At the r²SCAN+D3(BJ) level, CuC2NH2Br in #2 shows a mean atomic volume of 13 Å^3/atom. Experimentally, it has a volume of 13.89 Å³/atom (120 K, diffraction). According to MACE-MPA-0 (machine-learned potential), intermetallic Ti3Cu4 in #139 has a mean atomic volume of 14 Å^3/atom. When it is measured, the volume is 13.86 Å³/atom (diffraction). According to AM05, C2HfN2Ti3 in #65 has a mean atomic volume of 10 Å^3/atom. According to MACE-MPA-0 (machine-learned potential), HfTa3Pd2Si4 in Cm has a mean atomic volume of 15 Å^3/atom.